crystal, space group, experiment, method, E_form [eV/atom]
tetragonal Li2MnSiS4, I-4, -, hybrid DFT (HSE06), -1.20
cubic Pt7Cu, Fm-3m, -, DFT (r2SCAN), -0.08
cubic LaRhTe, F-43m, -, DFT (r2SCAN), -1.27
cubic Nb3Fe20B6, Fm-3m, -, DFT (r2SCAN), -0.17
VO2(M1), P21/c, formation enthalpy = -342 kcal/mol for V2O4 (298 K), r2SCAN+U, -2.46
rhombohedral NiB4, R-3m, -, DFT (r2SCAN), -0.03
monoclinic Hf2BeSi, P21/m, -, DFT (r2SCAN), -0.65
monoclinic V5Se2S6, C2/m, -, DFT (r2SCAN), -1.15
tetragonal Mg3MnO4, I4/mmm, -, r2SCAN+U, -2.75
trigonal ScRh3Al2, P-3m1, -, DFT (r2SCAN), -1.16
monoclinic LiInAs2O7, C2, -, DFT (r2SCAN), -1.65
monoclinic ZrTiTe3, P21/m, -, DFT (r2SCAN), -0.96
orthorhombic TlCu2Se2S, Cmc21, -, DFT (r2SCAN), -0.28
orthorhombic Ca3Pd6Bi5, Immm, -, DFT (r2SCAN), -0.60
tetragonal LiAu4F5, I4, -, r2SCAN+rVV10, -1.04
monoclinic Pb2CrF7, P21/c, -, r2SCAN+U, -2.79
tetragonal Be2GeSiN4, I-4, -, DFT (r2SCAN), -1.07
monoclinic Ca3LaNi2, C2/m, -, DFT (r2SCAN), -0.11
magnetoplumbite-type calcium hexaluminate, -, "formation enthalpy = -10720 kJ/mol (298 K, alkali borate solution calorimetry at 1063 K)", DFT (r2SCAN), -3.31
tetragonal CoNi4Be, P4/mmm, -, DFT (r2SCAN), -0.14
orthorhombic Mn3Co2RuAs3, Amm2, -, DFT (r2SCAN), -0.30
rhombohedral Ba3RuO6, R-3, -, DFT (r2SCAN), -2.22
tetragonal Ba2CaSbO5F, I4mm, -, DFT (r2SCAN), -2.88
smithsonite (zinc(II) carbonate), -, formation enthalpy = -812.78 kJ/mol (298.15 K), r2SCAN+rVV10, -1.62